Q: What does GW (G0W0@HSE06) give for Sr2SnSiO6 [P21]?
A: The calculated E_g is 5.5 eV.

When unstrained Ba5Ta4O15 (P-3m1) is measured, the band gap is 3.98 eV (powder, UV-vis diffuse reflectance).
Q: What does HSE06 give for Ba5Ta4O15 [P-3m1] (+3% biaxial strain in the (0001) plane)?
A: The calculated E_g is 4.3 eV.